r2SCAN+rVV10 predicts that SnHfS3 [Pnma, orthorhombic] has a volume of 22.7 Å3/atom. In experiments on it, the volume is 23.42 Å³/atom (diffraction). r2SCAN predicts that CoMg2H6 [Cm, monoclinic] has a volume of 8.8 Å3/atom. r2SCAN+rVV10 gives PtSr2P2 [Immm, orthorhombic] a volume of 22.8 Å3/atom. r2SCAN gives KSrNi2H6 [Fm-3m] a volume of 9.7 Å3/atom. r2SCAN gives Sc2AsTe [R-3m, rhombohedral] a volume of 22.9 Å3/atom. r2SCAN predicts that TaGeAs [P4/nmm, tetragonal] has a volume of 16.9 Å3/atom. r2SCAN predicts that orthorhombic inverse perovskite Ca3GeO [Pnma, orthorhombic] has a volume of 20.9 Å3/atom. When it is measured, the volume is 21.12 Å³/atom (diffraction). r2SCAN gives MoSc2C2N [P6_3/mmc, hexagonal] a volume of 11.2 Å3/atom. r2SCANh gives SnCd2Ge3Te4Se2 [R3m, rhombohedral] a volume of 29.0 Å3/atom. r2SCAN gives monoclinic WO3 [P21/c] (no spin) a volume of 13.3 Å3/atom. In the lab, WO3 (P21/c) shows a volume of 13.22 Å³/atom (diffraction). r2SCAN+D4 gives GeSiAs2 [R3m, rhombohedral] a volume of 23.5 Å3/atom. HSE06 predicts that Mg2GaAl3C4 [P-3m1] has a volume of 11.5 Å3/atom. r2SCAN+rVV10 predicts that CuSr2Si [R3m, rhombohedral] has a volume of 31.4 Å3/atom. r2SCAN gives YbCo2Al9 [P6/mmm] a volume of 16.8 Å3/atom. r2SCAN+rVV10 predicts that TmZr2Te3 [P-62m] has a volume of 25.1 Å3/atom. PBEsol predicts that VTiC2 [I4_1/amd, tetragonal] has a volume of 9.3 Å3/atom.